Simulation summary

With PBE+D3(BJ), we obtain for 3R-MoSe2 (R3m) (+2% biaxial strain in the (0001) plane, other dimensions held) a mean nearest-neighbour distance of 2.543 Å, a shortest Mo–X distance (X in the first shell) of 2.543 Å and a largest Mo–ligand distance in the first coordination shell of 2.544 Å.
Calculations on monoclinic W₄Mo₂Ir₃Ag₃ intermetallic (Pm) with PBEsol yield a mean atomic volume of 15.2 Å3/atom.
Calculations on orthorhombic GeSc₂Se₂Te₂ (Imm2) with rev-vdW-DF2 yield a mean atomic volume of 26.7 Å3/atom.
Calculations on Pb4C3Ge (P3m1) with PBE yield a DOS within ~0.2 eV of EF of 0.287 states/eV per atom.
With r2SCAN, we obtain for rock-salt ZrN (Fm3̄m) an elastic stiffness c44 of 124.4 GPa, a Poisson's ratio νH in the Hill approximation of 0.252, a longitudinal wave velocity of the polycrystalline aggregate of 8.090 km/s, a polycrystalline transverse sound velocity of 4.658 km/s and a θD from elastic constants of 671.3 K. Experiment gives it a C44 of 138 GPa (rock salt), a Poisson's ratio of 0.22 (sound velocity) and a Debye temperature of 515 K (calorimetric).
Calculations on orthorhombic Cs₂Pb₂Cl₃IBr₂ (Pmm2) ((001) in-plane biaxial strain of +1%) with PBE yield a me* of 0.23 m₀.
Calculations on a two-dimensional crystal of C (+4% in-plane uniaxial strain perpendicular to the shortest lattice vector) with PBEsol yield a strain-induced change in total energy of 42.09 meV per atom and a σ2D (uniaxial, tensile positive) of 12.59 N/m.
Calculations on rhombohedral TlGaSSe (R3m) with AM05 yield a ΔEf of -0.42 eV/atom.
With SevenNet-l3i5 (machine-learned potential), we obtain for orthorhombic RuCo₅ intermetallic (Amm2) ((100) in-plane biaxial strain of +1.5%) a mean atomic volume of 11.7 Å3/atom.
With PBE, we obtain for monoclinic Ge₄S₂SeTe (Cm) (remark: doubtful: the gap is so narrow that the bands may be inverted) a harmonic mean of the directional hole effective masses of 0.409 m₀.
With PBE, we obtain for orthorhombic SrZrO₃ (strontium zirconium oxide) (Imma) a ΔEf of -3.32 eV/atom. Experiment gives SrZrO3 (orthorhombic perovskite, Pnma) a formation enthalpy of -1768 kJ/mol (powder, 298.15 K, emf third-law analysis combined with binary oxide data).
Calculations on tetragonal Ba₂ScBiO₆ (barium scandium bismuth oxide) (P4/mmm) with PBE yield a ΔEf of -2.36 eV/atom.
Calculations on In2SeS (P-3m1) with MACE-MPA-0+D3(BJ) (machine-learned potential) yield a ΔEf of -0.55 eV/atom.
Calculations on cubic antiperovskite Mn₃ZnC (antiferromagnetic order between adjacent (111) planes) with PBE yield a magnetic moment per atom of 0.00 Bohr magnetons per atom. Experimentally, Mn3ZnC (perovskite, Pm-3m) has a saturation moment per atom of 0.948 μB (printed per Mn atom).
With LDA, we obtain for monoclinic Zn₂As₂O₇ (C2/m) a harmonic mean of the directional hole effective masses of 1.613 m₀.
With PBE, we obtain for orthorhombic NaNi₃GeSi (Imm2) a max. atomic spin moment ms of 0.000 μ_B.
With PBE, we obtain for tetragonal Mn₆RuPdN₂ (manganese ruthenium palladium nitride) (P4/mmm) ((001) in-plane biaxial strain of +1.5%) (remark: doubtful) a DOS within ~0.2 eV of EF of 0.781 states/eV per atom, a spin polarisation in the vicinity of the Fermi level of 14.51 %, a max. atomic spin moment ms of 2.866 μ_B, a strain-induced change in total energy of 5.005 meV per atom and a mean in-plane stress σ∥ (positive = tensile) of 4.229 GPa.
With HSE06@PBE, we obtain for trigonal MgCd₃Te₄ (magnesium cadmium telluride) (P3m1) (+3% axial strain in the [112̄0] direction) a calculated energy gap of 1.53 eV.
With optB88-vdW, we obtain for rhombohedral Hf₂Ta₃V₂C₇ (hafnium tantalum vanadium carbide) (R3m) ((0001) in-plane biaxial strain of +2.4%) a DOS within ~0.4 eV of EF of 0.350 states/eV per atom.
With r2SCAN, we obtain for orthorhombic ScTaO₄ (scandium tantalum oxide) (Cmc2₁) (at 5 GPa) an a of 3.719 Å, a cell length b of 15.25 Å, a c of 5.152 Å, a crystallographic density Dx of 6.590 g/cm3, a mean nearest-neighbour distance of 1.943 Å and a shortest Sc–X distance (X in the first shell) of 2.053 Å.
Calculations on Ruddlesden-Popper Sr2TiO4 (I4/mmm) (at 6 GPa) with PBEsol yield a harmonic mean of the directional hole effective masses of 1.408 m₀.
Calculations on tetragonal GaBN₂ (P4̄m2) with PBEsol yield a harmonic mean of the directional hole effective masses of 0.539 m₀, a Hill-averaged shear modulus GH of 179.4 GPa, a polycrystalline Young's modulus (Hill) of 439.0 GPa, an elastic stiffness c11 of 529.8 GPa and an elastic stiffness c12 of 60.91 GPa.
With MACE-MPA-0 (machine-learned potential), we obtain for Au4OS (P-43m) a mean atomic volume of 20.9 Å3/atom.
Calculations on tetragonal MnFeCo₂Ni₄ intermetallic (P4̄m2) with r2SCAN yield a DOS within ~0.2 eV of EF of 0.694 states/eV per atom, a spin polarisation in the vicinity of the Fermi level of -57.89 % and a max. atomic spin moment ms of 3.564 μ_B.
Calculations on monoclinic Zr₂Se₃Te (Cm) ((100) in-plane biaxial strain of -0.5%) with PBE+D3(BJ) (remark: doubtful) yield a DOS within ~0.2 eV of EF of 0.162 states/eV per atom.
Calculations on tetragonal Sr₂HfNbO₆ (strontium hafnium niobium oxide) (P4/mmm) with SevenNet-l3i5 (machine-learned potential) yield a Hill-averaged shear modulus GH of 72.81 GPa, a polycrystalline Young's modulus (Hill) of 190.5 GPa, an elastic stiffness c11 of 329.4 GPa, an elastic stiffness c12 of 88.98 GPa, an elastic stiffness c13 of 87.72 GPa and an elastic stiffness c33 of 302.0 GPa.
Calculations on hexagonal Sn (P6₃/mmc) with PBE yield an a of 4.701 Å, a c of 15.37 Å, a crystallographic density Dx of 5.362 g/cm3, a mean nearest-neighbour distance of 2.875 Å and a minimum distance from Sn to any other atom of 2.873 Å. As measured, Sn (β (white, body-centred tetragonal), I41/amd) has a density of 7.29 g/cm³.
With SCAN, we obtain for orthorhombic Ca₂BiNbO₆ (calcium bismuth niobium oxide) (Pmm2) a calculated energy gap of 1.78 eV.
With PBEsol, we obtain for MgZr2O5 (Cmcm) (-0.75% biaxial strain in the (001) plane) a largest Mg–ligand distance in the first coordination shell of 2.253 Å and a strain perpendicular to the (001) plane of 0.554 %.
Calculations on monoclinic SnWO₅ (tin tungsten oxide) (Pm) (-1.2% axial strain in the [100] direction) with PBE yield a mean atomic volume of 13.7 Å3/atom.
With r2SCAN, we obtain for cubic Ag (Fm3̄m) an elastic stiffness c44 of 45.01 GPa. Experiment gives it a C44 of 46 GPa (single crystal, 300 K).
Calculations on InGaN2 (P3m1) (+3% uniaxial strain along [11-20]) with MACE-MPA-0 (machine-learned potential) yield a strain-induced change in total energy of 6.025 meV per atom and a tension-positive uniaxial stress of 4.647 GPa.